Formula, Space group, System, Theory, Remark, Result, measured
rhombohedral SnHg3ZnTe5, R3m, -, PET-OMAD-S (machine-learned potential), without LO-TO splitting, highest phonon wavenumber at q = 0 (without LO–TO splitting) 172 cm^-1, -
monoclinic ordered W0.5Mo0.5Si0.5Ge1.5, Cm, -, HSE, -, formation energy from the elements -0.15 eV/atom, -
trigonal BeZn2Se2Te, P3m1, -, HSE, -, calculated minimum vertical band gap 2.368 eV, -
NaLaTe2, R3m, -, PBE0, -, calculated minimum vertical band gap 3.263 eV, -
tetragonal AuCoPd2As2, P-4m2, -, AM05, -, net magnetization 0.24 μ_B/atom, -
monoclinic Zn2SnTe2Se2, P2, at 6 GPa, HSE, -, volume per atom 25.7 Å³ per atom, -
tetragonal ordered ZnSn0.5Si0.5As2, I-4, -, r²SCAN, -, volume per atom 23.3 Å³ per atom, -
orthorhombic ZnV2O6 (zinc metavanadate), Amm2, -1% biaxial strain in the (001) plane, HSE, -, calculated minimum vertical band gap 3.245 eV, "unstrained ZnV2O6 (C2/m): smallest direct gap = 2.6 eV (powder, diffuse reflectance)"
LaAgSeTe, R-3m, -, r²SCAN, -, electron effective mass m* 0.66 m_0, -
tetragonal ordered Cs0.5K0.5MgSb0.25As0.75, I4mm, +1.5% biaxial strain in the (001) plane, DD-r2SCANH, -, calculated band gap 2.11 eV, -
tetragonal LaNiGe2Sn, I4mm, on the lattice of LaPtGe2Sn, HSE, -, electronic density of states near the Fermi level (within about 0.2 eV) 0.224 states/eV per atom, -
Ge2Se3S, Fmm2, -, r²SCAN, without LO-TO splitting, highest phonon wavenumber at q = 0 (without LO–TO splitting) 358 cm^-1, -
cubic Cs2NaAlF6, Fm-3m, -, vdW-DF-cx, without LO-TO splitting, highest phonon wavenumber at q = 0 (without LO–TO splitting) 532 cm^-1, -
hexagonal RbAlPH, P63mc, +3% biaxial strain in the (0001) plane, HSE, -, volume per atom 22.7 Å³ per atom, -
monoclinic ordered In0.5Ga0.5S0.5Te0.5, Pm, +1% biaxial strain in the (001) plane, AM05, -, calculated band gap 0.89 eV, -
AuAlSiSe4, I-4, -, r²SCAN, -, electron effective mass m* 0.19 m_0, -